Simulation summary

alpha-caesium lead bromide, under 0.5 GPa
functional: r²SCAN+D3(BJ)
calculated smallest direct gap: 2.015 eV

SrFI (space group P63/mmc)
functional: GGA-PBEsol
calculated smallest direct gap: 3.589 eV

gallium mononitride
functional: GW (G0W0@PBE)
calculated smallest direct gap: 3.115 eV
measured: band gap = 3.4 eV (wurtzite, at Γ)

boron monoarsenide, 2D form
functional: r²SCAN+D3(BJ)
calculated smallest direct gap: 0.981 eV

rutile tin(IV) oxide (space group P4<sub>2</sub>/mnm, No. 136)
functional: rSCAN
calculated smallest direct gap: 1.731 eV
measured: band gap = 3.8 eV (rutile, powder, UV-vis-NIR diffuse reflectance)

berthierite (FeSb<sub>2</sub>S<sub>4</sub>), -1.2% isotropic strain within the (001) plane
functional: PBE0
calculated smallest direct gap: 2.799 eV

cubic strontium titanium oxide (space group Pm-3m, No. 221), +0.75% isotropic strain within the (001) plane
functional: GGA-PBEsol
calculated smallest direct gap: 2.134 eV
measured: unstrained SrTiO3 (cubic perovskite, Pm-3m): smallest direct gap = 3.75 eV

rhombohedral CsTe<sub>2</sub>O<sub>6</sub> (space group R-3m, No. 166)
functional: GGA-PBEsol
calculated smallest direct gap: 0.446 eV
measured: band gap = 1.36 eV (powder, diffuse reflectance)